stannic oxide (Fd-3m); PBEsol+D3(BJ); cell volume per atom 28.5 Å3/atom [experiment: SnO2 (P42/mnm): volume = 11.91 Å³/atom (diffraction)]
ordered Sc0.4In0.2Al0.4N (R-3m); PET-MAD-S 1.6 (machine-learned potential); cell volume per atom 10.3 Å3/atom
Al2GaAs3 (I-4m2); GGA-PBE; cell volume per atom 23.6 Å3/atom
TiRu2IrO8 (P2/m); GGA-PBE; cell volume per atom 10.8 Å3/atom